Calculated properties

At the PBEsol level, CsRbGe2Cl6 (Pm) (+0.8% uniaxial strain along [100]) shows a cell length a of 5.876 Å, a b-axis lattice constant of 6.995 Å, a c of 7.948 Å, a ρ of 3.057 g/cc, a mean NN distance of 2.544 Å and a shortest Ge–X distance (X in the first shell) of 2.328 Å. According to PET-MAD-S 1.6 (machine-learned potential), Cd5HgTe6 (C2/m) has an E_form of -0.4 eV atom⁻¹. According to revTPSS, Zr6TiGeO16 (C2) (remark: doubtful: it includes the strain energy of another functional's geometry) has an E_form of -3.2 eV atom⁻¹. At the r2SCAN level, CuInSSe (Pmm2) (under uniaxial strain of -2.25% in the [100] direction) shows a calculated E_g^dir of 0.189 eV. As measured, unstrained CuInSSe (alloy, I-42d) has a band gap of 1.2 eV. According to GW (G₀W₀@PBE), rhombohedral AlF3 (under +2.25% shear between [1-100] and [11-20]) has a calculated E_g^dir of 12.50 eV. Experimentally, unstrained AlF3 (R-3c) has a band gap of 11.0 eV (approximate value). At the PBE0 level, cubic BaZrO3 (-0.75% (001) biaxial strain) shows a calculated band gap of 5.4 eV. In the lab, BaZrO3 (Pm-3m) shows an optical gap of 4.76 eV (assuming an indirect gap, at an unstated temperature, from a Tauc plot of transmission, on a single crystal). According to PBEsol, SrCu2As2 (P-3m1) (-2.4% (0001) biaxial strain) has a volume per atom of 20 Å³/atom. According to PBEsol, Zn3SeTe2 (P3m1) (-2% biaxial strain in the (0001) plane) has a volume per atom of 25 Å³/atom. At the MACE-MPA-0 (machine-learned potential) level, ZrW4N5 (I4/m) shows a volume per atom of 11 Å³/atom. According to PBE, V7Cu3B2C6 (P6/mmm) has a highest spin moment of any atom of 0.000 μ_B. At the LDA level, InGaPSb (P3m1) (+2.4% (0001) biaxial strain) shows an E_strained − E_unstrained of 12.69 meV atom⁻¹ and an average in-plane stress (σ_xx + σ_yy)/2 (tensile > 0) of 3.093 GPa. According to r2SCAN, TiNiAl2 (I4/mmm) (remark: doubtful) has a volume per atom of 14 Å³/atom. At the PET-OMAD-S (machine-learned potential) level, Ti2NI (P-6m2) shows a G_VRH of 82.87 GPa, an E_Hill of 204.6 GPa, an elastic stiffness coefficient c11 of 275.4 GPa, an elastic stiffness coefficient c12 of 66.37 GPa, an elastic stiffness coefficient c13 of 50.65 GPa and an elastic stiffness coefficient c33 of 269.1 GPa. According to PW91, TiVCN (R3m) (in the unit cell of TiNbCN) has a density of states N(E) averaged over approximately E_F ± 0.2 eV of 0.517 states/eV per atom and an avg. Fermi velocity v_F of 3.573 10⁵ m/s. At the MACE-MPA-0 (machine-learned potential) level, SnMg3Hf4O12 (Im-3) (remark: without LO-TO splitting) shows a highest-frequency Γ mode without LO–TO splitting of 733 1/cm. At the r2SCAN level, Fe2Ni5 (R-3m) (+1.5% (11-20) biaxial strain, out-of-plane dimension fixed) shows a magnetization M of 1.3 μ_B/atom. At the rVV10 level, MnFe2Sn (P4/mmm) (remark: doubtful: it includes the strain energy of another functional's geometry) shows an E_form of 0.2 eV atom⁻¹. According to rSCAN, CuScSSe (Pmm2) has a calculated band gap of 1.3 eV. At the MACE-MPA-0 (machine-learned potential) level, Li2ZrWO6 (R3) shows a bulk modulus B of 111 GPa. At the PW91 level, Sn2STe (R-3m) shows a calculated band gap of 0.0 eV. According to PBE, CoFe (Imma) has a magnetization M of 1.9 μ_B/atom. As measured, CoFe (Pm-3m) has a net moment of 2.42 μB/atom (at room temperature, by vibrating sample magnetometry, on an annealed powder). At the rVV10 level, TiFeCl6 (R3) shows a volume per atom of 23 Å³/atom. According to PET-OMat-S (machine-learned potential), CuPt-ordered InGaSb2 (R3m) (-1% uniaxial strain along [11-20]) has an E_strained − E_unstrained of 0.582 meV atom⁻¹ and a tension-positive uniaxial stress of -0.554 GPa. At the PET-MAD-S 1.6 (machine-learned potential) level, GeSi3C4 (P3m1) (+0.75% (0001) biaxial strain) shows an E_strained − E_unstrained of 2.041 meV atom⁻¹ and an average in-plane stress (σ_xx + σ_yy)/2 (tensile > 0) of 3.999 GPa. At the rigid-ion Morse (force field) level, wurtzite ZnO shows a volume per atom of 12 Å³/atom. Experiment gives it a volume of 11.80 Å³/atom (diffraction). At the PBE+D3(BJ) level, AgCuS (Cmcm) shows a volume per atom of 17 Å³/atom. When it is measured, the volume is 18.00 Å³/atom (diffraction). At the PW91 level, Na4BaS2Br2 (P4/mmm) shows a hole conductivity effective mass (directional harmonic mean) of 1.489 m0. According to PET-OMat-S (machine-learned potential), NbZrN2 (P-6m2) has an E_form of -1.4 eV atom⁻¹. At the PBEsol level, VWC2 (P-6m2) shows an electronic density of states at the Fermi level N(E_F) of 0.530 states/eV per atom and an avg. Fermi velocity v_F of 4.735 10⁵ m/s. According to PET-MAD-S 1.6 (machine-learned potential), Ti2MoN3 (I4/mmm) (at 8 GPa) has a volume per atom of 9 Å³/atom. According to PBEsol, ZrWN2 (P-6m2) has a volume per atom of 13 Å³/atom. At the PET-OMat-S (machine-learned potential) level, HfMoO5 (C2/m) (under uniaxial strain of -1.6% in the [100] direction) (remark: without LO-TO splitting) shows a highest-frequency Γ mode without LO–TO splitting of 913 1/cm.